With r²SCAN, we obtain for ordered Ta1.5Nb1.5Pb (P4mm, tetragonal) a volume of 21.2 Å³ per atom. Calculations on Al2Zn2CuCsTe6 (C222_1, orthorhombic) with HSE06+D3 yield a volume of 29.4 Å³ per atom. Experiment gives Sr2Cu(BO3)2 (P21/c) a volume of 12.26 Å³/atom (diffraction). With r²SCAN, we obtain for Sr2Cu(BO3)2 (P21/c) a volume of 12.3 Å³ per atom. With r²SCAN, we obtain for LiSc4Zn3 (I4/mmm) a volume of 18.9 Å³ per atom. Calculations on SrTiSiO5 (P21/c) with HSE06 yield a volume of 12.2 Å³ per atom. With r²SCAN, we obtain for ZrSb (P6_3/mmc, hexagonal) (non-spin-polarized) a volume of 25.6 Å³ per atom. With r²SCAN, we obtain for In3Ir (I-4, tetragonal) a volume of 20.9 Å³ per atom. With r²SCAN+rVV10, we obtain for Cd4Ca3Sr4Sb4Te5 (R-3m, rhombohedral) a volume of 32.2 Å³ per atom. Calculations on AlPd5Na2I2Br2 (I4/mmm, tetragonal) with r²SCAN+rVV10 yield a volume of 22.8 Å³ per atom. With PBEsol, we obtain for W4Y5LaSb2O24 (P2, monoclinic) a volume of 12.7 Å³ per atom. Calculations on VAl2O4 (P-4m2, tetragonal) with r²SCAN+U yield a volume of 9.6 Å³ per atom. Calculations on Zr2Ge2As (Amm2, orthorhombic) with r²SCAN yield a volume of 19.2 Å³ per atom. With r²SCAN, we obtain for Pt4V3 (I4/mmm, tetragonal) a volume of 14.4 Å³ per atom. Calculations on CrTe16S7O56 (Pm) with r²SCAN+rVV10 yield a volume of 14.3 Å³ per atom. With r²SCAN, we obtain for Ru8HfSi7 (Pm-3m, cubic) a volume of 12.9 Å³ per atom. With HSEsol, we obtain for InYNHS2 (R-3m, rhombohedral) a volume of 18.0 Å³ per atom. With r²SCAN+rVV10, we obtain for ordered BSe0.4S0.6 (R-3m, rhombohedral) a volume of 14.7 Å³ per atom. Calculations on Nb6Na2C3O6 (P6_3/mcm, hexagonal) with r²SCAN yield a volume of 12.2 Å³ per atom. With r²SCAN, we obtain for SnPt8 (P-31m, trigonal) a volume of 15.7 Å³ per atom. With r²SCAN, we obtain for W2Ta2Cu2O11Te2 (I4/mmm, tetragonal) a volume of 17.0 Å³ per atom. When Mn3B4 (Immm) is measured, the volume is 8.24 Å³/atom (diffraction). With r²SCAN, we obtain for Mn3B4 (Immm) a volume of 8.2 Å³ per atom. With r²SCAN, we obtain for AlCo35Y12B24 (Cmmm, orthorhombic) a volume of 10.8 Å³ per atom. Calculations on GeOsS (Pmn21) with r²SCAN+rVV10 yield a volume of 15.9 Å³ per atom. Calculations on W2HfBaK2O9 (P3m1, trigonal) with r²SCAN yield a volume of 13.0 Å³ per atom.